Simulation summary

zincblende SZn [F-43m] (under biaxial strain of -2% in the (110) plane) was studied in LDA+U, where its average volume per atom equals 17.3 Å^3/atom. In the lab, unstrained SZn (F-43m) shows a volume of 19.78 Å³/atom (diffraction). S5Se3Zr4 [Cm] was studied in GFN1-xTB (tight binding) (remark: doubtful: it relaxed to a cell whose proportions differ from the given one's by over 8%), where its bulk modulus B_0 equals 41 GPa. Within r²SCAN, CN4Nb2Ta3 [P-6m2] is found to have a ρ_ph(300 K) in the ab plane of 15.49 uOhm cm, a phonon-induced electrical resistivity in the c direction at 300 K of 212.2 uOhm cm, a λ of 0.222 and an electron MFP at 300 K of 10.42 nm. LaAu4Ag2 intermetallic [I4/mmm] was studied in SG4, where its average volume per atom equals 19.4 Å^3/atom. LaPd2Au4 intermetallic [I4/mmm] was studied in PBEsol (remark: without LO-TO splitting), where its ω_max(Γ) equals 221 cm-1. Within PBEsol, CaAg2In intermetallic [Fm-3m] (remark: without LO-TO splitting) is found to have an ω_max(Γ) of 203 cm-1. Within r²SCAN, VTa2 intermetallic [P-3m1] is found to have a ρ_ph(300 K) in the ab plane of 32.55 uOhm cm, a phonon-induced electrical resistivity in the c direction at 300 K of 26.32 uOhm cm, a λ of 1.134 and an electron MFP at 300 K of 2.083 nm. Within PBEsol, zirconium ruthenium silicide (ZrRu2Si) [Fm-3m] is found to have a calculated direct gap E_g,dir of 0.350 eV. Within LDA, CaClInS [R3m] is found to have an average volume per atom of 25.6 Å^3/atom. W3MoS8 [Pmm2] was studied in MN15, where its calculated band gap equals 2.77 eV. Experiment gives Mo0.25W0.75S2 (alloy, P63/mmc) a band gap of 2.27 eV (1 layer, 300 K, scanning tunnelling spectroscopy). Cd2Cs2Li2SeTe3 [C2] was studied in r2SCAN+D3(BJ)-ATM, where its formation enthalpy equals -1.11 eV atom⁻¹. Within OFR2, SSc2Te [P63/mmc] is found to have a DOS near E_F (about ±0.2 eV) of 0.342 states/eV per atom. Within LDA, Hg3S2Se [Pmn21] is found to have a formation enthalpy of -0.25 eV atom⁻¹. Within r²SCAN, lanthanum nickel oxide (LaNiO2) [P4/mmm] (under biaxial strain of -0.8% in the (001) plane) is found to have a DOS near E_F (about ±0.2 eV) of 0.126 states/eV per atom, a degree of spin polarisation around E_F of 58.31 % and a largest atomic spin magnetic moment of 0.906 Bohr magnetons. Ti4IrPt intermetallic [P4/mmm] was studied in MACE-MPA-0 (machine-learned potential), where its C44 equals 101.8 GPa, its Poisson's ratio (Hill) equals 0.330, its aggregate compressional wave velocity V_P equals 5.423 km s⁻¹, its transverse sound velocity v_t of the polycrystalline aggregate equals 2.730 km s⁻¹ and its Debye characteristic temperature from elastic data equals 364.4 K. Within HSE06, chalcopyrite P2SnZn is found to have a cell parameter a of 5.669 Å, a lattice constant c of 11.35 Å, a mass density of 4.482 g cm⁻³, a nearest-neighbor distance averaged over all atoms of 2.428 Å, a minimum distance from Zn to its nearest neighbors of 2.399 Å and a longest Zn bond length in the first coordination shell of 2.399 Å. Experimentally, it has a = 5.65, c = 11.3 Å (chalcopyrite, 298 K) and a density of 4.53 g/cm³ (chalcopyrite, from lattice constants).